Calculated properties

SiAsSe (P2/m)
functional: r2SCAN+rVV10
atomic volume: 25 A^3/atom

manganese zinc gallium phosphide (MnZn2Ga2P4) (P-421m)
functional: r2SCAN+rVV10
atomic volume: 19 A^3/atom

aluminum germanide (AlGe5) (R-3m)
functional: r2SCAN meta-GGA
atomic volume: 23 A^3/atom

nickel iron chromium oxide (Ni2FeCrO5) (C2/m)
functional: r2SCAN+U
atomic volume: 10 A^3/atom

rammelsbergite (nickel diarsenide)
functional: r2SCAN+rVV10
atomic volume: 16 A^3/atom
expt.: volume = 16.29 Å³/atom (diffraction)

NiO2 (nickel dioxide) (Pnnm)
functional: r2SCAN meta-GGA
atomic volume: 9 A^3/atom

lanthanum molybdenum oxide (La2MoO6) (P-3c1)
functional: r2SCAN meta-GGA
atomic volume: 12 A^3/atom
expt.: La2MoO6 (I-42m): volume = 14.85 Å³/atom (diffraction)

nickel iridium oxide (Ni3IrO5) (C2/c)
functional: r2SCAN+U
atomic volume: 10 A^3/atom

In2S3 (P61)
functional: r2SCAN+rVV10
atomic volume: 26 A^3/atom
expt.: In2S3 (R-3c): volume = 21.83 Å³/atom (diffraction)

palladium silver germanide (Pd3AgGe) (Pbcm)
functional: r2SCAN meta-GGA
atomic volume: 16 A^3/atom

CuIn2Si2N5 (Pnma)
functional: r2SCAN meta-GGA
atomic volume: 12 A^3/atom

NiAuSn2Bi4 intermetallic (R-3m)
functional: r2SCAN+rVV10
atomic volume: 26 A^3/atom

indium tungsten oxide (In2WO6) (P321)
functional: r2SCAN+rVV10
atomic volume: 12 A^3/atom

Ni7Te6O18Cl2 (R-3)
functional: r2SCAN+U
atomic volume: 15 A^3/atom
expt.: volume = 14.63 Å³/atom (293 K, diffraction)

Fe3O2F4 (P42/mnm)
functional: r2SCAN meta-GGA
atomic volume: 11 A^3/atom

titanium indium carbide (TiIn2C) (I4/mmm)
functional: r2SCAN meta-GGA
atomic volume: 19 A^3/atom

SrCu2Sn2Bi4 intermetallic (P21/m)
functional: r2SCAN meta-GGA
atomic volume: 28 A^3/atom

Lu2Zn2O5 (Pca21)
functional: r2SCAN meta-GGA
atomic volume: 13 A^3/atom

Au2MoO4(CO2) (I-42m)
functional: r2SCAN+rVV10
atomic volume: 16 A^3/atom

Hf2FeRh2Sn2 intermetallic (P-4m2)
functional: DFT-LDA
atomic volume: 17 A^3/atom

hafnium titanium nitride (Hf3TiN5) (Cmcm)
functional: r2SCAN meta-GGA
atomic volume: 12 A^3/atom

Sc2HfN (P3m1)
functional: r2SCAN meta-GGA
atomic volume: 17 A^3/atom

InGa3S6 (Pc)
functional: r2SCAN+rVV10
atomic volume: 22 A^3/atom

Lu2ScFe2Si3 (Cmcm)
functional: r2SCAN meta-GGA
atomic volume: 17 A^3/atom

ZrSeF2 (P-1)
functional: r2SCAN+rVV10
atomic volume: 17 A^3/atom

zirconium tin fluoride (ZrSnF6) (Cmce), nonmagnetic calculation
functional: r2SCAN+rVV10
atomic volume: 14 A^3/atom
expt.: ZrSnF6 (P2/c): volume = 13.83 Å³/atom (295 K, diffraction)

magnesium gold indium sulfide (MgAuInS2) (P21/m)
functional: r2SCAN+rVV10
atomic volume: 20 A^3/atom

ScAs3S6 (R3)
functional: r2SCAN+rVV10
atomic volume: 26 A^3/atom

FeB4 (Pnnm)
functional: r2SCAN meta-GGA
atomic volume: 7 A^3/atom
expt.: volume = 7.28 Å³/atom (diffraction)

C3N4 (P63/m)
functional: r2SCAN+rVV10
atomic volume: 6 A^3/atom

Ti2O7S (C2)
functional: r2SCAN+rVV10
atomic volume: 11 A^3/atom

yttrium silver palladium oxide (YAg3PdO4) (Cmce)
functional: r2SCAN meta-GGA
atomic volume: 15 A^3/atom